DFT results

Task: estimate the DFT-PBE result for Cl6 Cs2 Pb1 V1 (Fm-3m).
Answer: calculated least direct gap 1.12 eV

Q: What does HSEsol give for CsAuTe (Cmcm)?
A: The calculated least direct gap is 2.50 eV, the density is 6.07 g/cm³ and the energy above competing phases is 27 meV/atom.

Task: estimate the hybrid DFT (HSE06) result for ordered PbGe<sub>0.5</sub>Si<sub>0.5</sub>O<sub>3</sub> (R-3).
Answer: calculated least direct gap 4.30 eV

Q: What does r2SCANh give for MnTi2Cl6 (P-31m)?
A: The calculated least direct gap is 2.01 eV and the density is 2.80 g/cm³.

Q: What does hybrid DFT (HSE06) give for NaCl<sub>3</sub> (sodium trichloride) (P2<sub>1</sub>2<sub>1</sub>2<sub>1</sub>)?
A: The calculated least direct gap is 4.11 eV.

Q: What does hybrid DFT (HSE06) give for Ba3In2O6 (I4/mmm)?
A: The calculated least direct gap is 2.89 eV, the density is 6.44 g/cm³ and the energy above competing phases is -7 meV/atom.

Task: estimate the r2SCANh result for AsO2 (Pnma).
Answer: calculated least direct gap 5.74 eV, density 4.27 g/cm³ and energy above competing phases -4 meV/atom

Task: estimate the hybrid DFT (HSE06) result for SbAs2Se3Cl3 (P31m).
Answer: calculated least direct gap 2.68 eV

Task: estimate the hybrid DFT (HSE06) result for Ge2 Te3 (P1).
Answer: calculated least direct gap 1.74 eV

Task: estimate the hybrid DFT (HSE06) result for N6 Re1 V1 Y2 (R3).
Answer: calculated least direct gap 2.11 eV

Task: estimate the hybrid DFT (HSE06) result for CmHfTaO<sub>6</sub> (P-1).
Answer: calculated least direct gap 5.24 eV

Task: estimate the hybrid DFT (HSE06) result for SrIF (strontium fluoride iodide) (R-3m).
Answer: calculated least direct gap 4.14 eV

Q: What does hybrid DFT (HSE06) give for Al1 Mg1 P1 S1 (Pca2<sub>1</sub>)?
A: The calculated least direct gap is 3.90 eV.

Q: What does DFT-PBE give for LaTaO<sub>4</sub> (lanthanum orthotantalate) (P2/c)?
A: The calculated least direct gap is 4.16 eV.

Q: What does hybrid DFT (HSE06) give for Ba2 H5 Ir1 (I4mm)?
A: The calculated least direct gap is 0.80 eV.

Q: What does hybrid DFT (HSE06) give for Ge1 I2 La2 (R-3m)?
A: The calculated least direct gap is 0.79 eV.

Q: What does hybrid DFT (HSE06) give for Li2 Se4 Si1 Zn1 (I-4)?
A: The calculated least direct gap is 3.75 eV, the density is 3.82 g/cm³ and the energy above competing phases is -8 meV/atom.

Q: What does hybrid DFT (HSE06) give for Na1 P1 Sn1 (P6<sub>3</sub>mc)?
A: The calculated least direct gap is 1.79 eV and the density is 3.74 g/cm³.

Q: What does hybrid DFT (HSE06) give for YbAsO4 (Cmcm)?
A: The calculated least direct gap is 4.37 eV and the density is 6.04 g/cm³.

Q: What does hybrid DFT (HSE06) give for lanarkite-type Pb<sub>2</sub>O(SeO<sub>4</sub>)?
A: The calculated least direct gap is 3.99 eV.

Q: What does r2SCAN+U give for FeO(OH) (iron(III) oxyhydroxide) (P2<sub>1</sub>/c)?
A: The calculated least direct gap is 2.19 eV.

Q: What does hybrid DFT (HSE06) give for Na2 Se2 Zn1 (Ibam)?
A: The calculated least direct gap is 2.88 eV.
Measurements on Na2 Se2 Zn1 (Ibam) find a band gap of 2.9 eV (powder, diffuse reflectance).

Q: What does hybrid DFT (HSE06) give for Ra4Ba2Au3As3 (P-3m1)?
A: The calculated least direct gap is 1.08 eV.

Q: What does hybrid DFT (HSE06) give for K2 Mg1 O4 Sn1 (I-4)?
A: The calculated least direct gap is 4.42 eV.